First-principles data

| formula | space group | system | method | remark | result | observed |
|---|---|---|---|---|---|---|
| orthorhombic VMnAlB<sub>2</sub> | No. 38 | - | DFT-PBEsol | - | mean atomic volume 9 Å³ per atom | - |
| monoclinic TlAg<sub>3</sub>Se<sub>2</sub> | No. 12 | - | MACE-MPA-0 (machine-learned potential) | - | mean atomic volume 25 Å³ per atom | - |
| monoclinic Ta<sub>2</sub>NbSe<sub>2</sub>Te<sub>4</sub> | No. 8 | neutral Se-on-Ta antisite (6-fold site), relative to the pure elements, supercell of 27 atoms | PBE+D3(BJ) | - | energy of formation 2.3 eV | - |
| tetragonal thorium diantimonide | No. 129 | - | r2SCAN+rVV10 | - | calculated band gap 0.0 eV | - |
| rhombohedral ordered Sn<sub>0.5</sub>Ge<sub>2.5</sub>N<sub>4</sub> | No. 166 | Ga atom occupying a Ge lattice site (4-fold site), doped with 20% gallium | PBEsol+D3(BJ) | - | total magnetization of the cell 0.982 Bohr magnetons; maximum local spin moment 0.071 Bohr magnetons | - |
| hexagonal ZrRe<sub>2</sub> | No. 194 | neutral Zr vacancy, 36-atom supercell | DFT-r2SCAN | doubtful: the average over energy may be far from the value at the Fermi level itself, and can even change the other way | density of states N(E) averaged over approximately E<sub>F</sub> ± 0.4 eV 0.787 states/eV per atom | - |
| Al2NP | Pmn21 | - | DFT-PBEsol | - | polycrystalline shear modulus in the Voigt-Reuss-Hill approximation 50.90 GPa; polycrystalline Young's modulus (Hill) 133.7 GPa; highest Gamma-point phonon wavenumber of the calculated cell 620.5 cm^-1; VRH Poisson's ratio 0.313; empirical Vickers hardness estimate 7.686 GPa; longitudinal wave velocity of the polycrystalline aggregate 8.150 km/s | - |
| Mo<sub>3</sub>TeSe<sub>5</sub> | - | ultrathin sheet | DFT-PBE | doubtful: the cell and its end members may not have kept one structure | enthalpy of mixing from the two-dimensional end members MoTe<sub>2</sub> and MoSe<sub>2</sub> of the same structure type 5.992 meV atom⁻¹ | - |
| cubic ZrNi<sub>4</sub>Zn | No. 216 | neutral Zn-on-Ni antisite, 24-atom supercell | DFT (LDA) | - | density of states N(E) averaged over approximately E<sub>F</sub> ± 0.4 eV 0.677 states/eV per atom | - |
| hexagonal ZrMoS<sub>4</sub> | No. 187 | vanadium atom occupying a Zr lattice site, 1 out of 4 | DFT (LDA) | - | density of states N(E) averaged over approximately E<sub>F</sub> ± 0.4 eV 0.291 states/eV per atom; spin polarisation in the vicinity of the Fermi level 19.51 %; total magnetization of the cell 1.089 Bohr magnetons; maximum local spin moment 0.622 Bohr magnetons | - |
| α-NaFeO2-type potassium bismuth disulfide | - | (11-20) surface plane, 10.2 Å slab | DFT-PBEsol | - | calculated band gap 1.2 eV | bulk KBiS2 (R-3m): band gap 1.55 eV (powder, diffuse reflectance) |
| Hf4CN | Cmmm | (010) surface, 15.2 Å film | DFT-PBE | - | γ<sub>surf</sub> 2.1 J m-2 | - |
| monoclinic Al<sub>5</sub>GaAs<sub>2</sub>Sb<sub>4</sub> | No. 5 | - | DFT (LDA) | - | ρ 4.442 g/cm³; mean nearest-neighbour distance 2.551 Å; cell parameter a 5.942 Å; cell length b 17.82 Å; c-axis length 5.942 Å; β angle of the conventional unit cell 90.06 degrees | - |
| gallium monoselenide | - | neutral Se vacancy (site 2 of 3) in a sheet, 36-atom supercell | HSE06@PBE | doubtful | electron affinity χ 3.9 eV | - |
| TiSiC2 | R3m | P substituting for C (next to 1 Si and 3 Ti), 1 in 14 | DFT-PBE | doubtful | total magnetization of the cell 0.286 Bohr magnetons; maximum local spin moment 0.027 Bohr magnetons | - |
| VWS₄ | C2/m | two-dimensional crystal, N = 2 layers | PBE+D3(BJ) | - | mean nearest-neighbour distance 2.362 Å; thickness t measured between outermost atomic centres 8.986 Å; mean spacing of neighbouring layers 5.918 Å | - |